Compound & Symmetry & System & Theory & Result & experimental value \\
\hline
Ca2IrGaO6 & C2/m & - & WC & density of states within about 0.2 eV of the Fermi energy 0.542 states/eV per atom; spin polarization near the Fermi level -37.12 %; maximum atom-resolved spin moment 0.900 μB & - \\
UPt$_{2}$In intermetallic & #139 & under biaxial strain of +2% in the (001) plane & PBEsol+SOC & density of states within about 0.4 eV of the Fermi energy 1.528 states/eV per atom; maximum atom-resolved spin moment 0.647 μB; magnitude of the largest atomic orbital magnetic moment 0.732 μB & - \\
W2NbGe2 & P4/mbm & - & SevenNet-l3i5 (machine-learned potential) & cell volume per atom 16.5 A^3/atom & - \\
indium gallium sulfide InGaS$_{3}$ & #36 & -1% [001] uniaxial strain & LDA & theoretical lowest direct band-gap energy E$_{dir}$ 1.794 eV & unstrained InGaS3 (P61): band gap = 2.73 eV (imaging spectroscopic ellipsometry) \\
Sn$_{3}$Zn$_{3}$Se$_{5}$Te & #156 & - & SevenNet-0 (machine-learned potential) & cell volume per atom 30.7 A^3/atom & - \\
MnPtCoAl intermetallic & #216 & - & HSE12s & B$_{0}$ 124 GPa & - \\
Cu$_{5}$Hg intermetallic & #65 & - & r²SCAN & Debye temperature (elastic) 272.9 K & - \\
ZrTaW intermetallic & #74 & - & PET-OMAD-S (machine-learned potential) & B$_{0}$ 170 GPa & - \\
magnesium silver zirconium selenide MgAg$_{2}$ZrSe$_{4}$ & #82 & under biaxial strain of +3.6% in the (001) plane & LDA & hole eff. mass (directional harmonic avg.) 1.035 m0 & - \\
IrO$_{2}$ (iridium dioxide) & #205 & - & PBEsol & cell volume per atom 9.6 A^3/atom & IrO2 (P42/mnm): volume = 10.68 Å³/atom (diffraction) \\
Sc$_{4}$Hf$_{2}$TlIn intermetallic & #123 & - & HSE06 & density of states within about 0.4 eV of the Fermi energy 0.771 states/eV per atom & - \\
LiNaSO$_{4}$ & #82 & - & MACE-MPA-0 (machine-learned potential) & B$_{0}$ 37 GPa & - \\
Au$_{7}$Cu$_{2}$In$_{2}$ intermetallic & #71 & - & r²SCAN & longest In–neighbour distance in the first coordination sphere 3.194 angstrom & - \\
Ti$_{6}$Ge$_{2}$Ta & #189 & - & LDA & theoretical electronic band gap 0.00 eV & - \\
KPH & #1 & -3% [100] uniaxial strain & vdW-DF2 & hole eff. mass (directional harmonic avg.) 1.369 m0 & - \\
Cu3Ni2 & P-3m1 & - & PBEsol & formation enthalpy 0.30 eV per atom & - \\
Al8PAs5Sb2 & R3m & -0.5% biaxial strain in the (11-20) plane & HSE06 & theoretical electronic band gap 1.07 eV & - \\
lithium cadmium indium selenide LiCd$_{2}$InSe$_{4}$ & #121 & under biaxial strain of +3% in the (001) plane & HSE06 & theoretical electronic band gap 1.97 eV & - \\
Ga6NP5 & P3m1 & -0.5% biaxial strain in the (0001) plane & r²SCAN & cell parameter a 3.741 angstrom; cell length c 18.42 angstrom; crystallographic density D$_{x}$ 4.368 g cm⁻³; mean nearest-neighbour (NN) spacing 2.249 angstrom; d$_{min}$(Ga–first shell) 1.959 angstrom; longest Ga–neighbour distance in the first coordination sphere 2.354 angstrom & - \\
Xe (xenon) & #225 & starting from the R$\bar{3}$m structure & HSE06+BSE & binding energy E$_{bind}$ of the lowest momentum-direct exciton 1.591 eV; energy of the lowest optically active exciton 5.791 eV; refractive index at 589 nm including excitonic effects 1.600 & Xe (solid, Fm-3m): exciton binding energy = 1 eV (Frenkel exciton, gap minus lowest exciton energy), refractive index = 1.443 (at 546.1 nm, solid at the triple point) \\
W$_{8}$Re intermetallic & #139 & - & r²SCAN & C$_{33}$ 554.3 GPa; C$_{44}$ 163.8 GPa; Poisson's ratio (Voigt–Reuss–Hill average) 0.283; polycrystalline longitudinal elastic wave velocity v$_{l}$ 5.324 km/s; polycrystalline transverse sound velocity 2.926 km/s; Debye temperature (elastic) 387.2 K & - \\
MgAlInSnO6 & R3 & - & HSE06 & electron effective mass m* 0.29 m0 & - \\
iron palladium fluoride FePdF$_{6}$ & #148 & - & r²SCAN & cell volume per atom 12.5 A^3/atom & - \\
C8H2Cl4O4 & C2/m & at 6 GPa & r2SCAN+D3(BJ) & theoretical electronic band gap 3.35 eV & - \\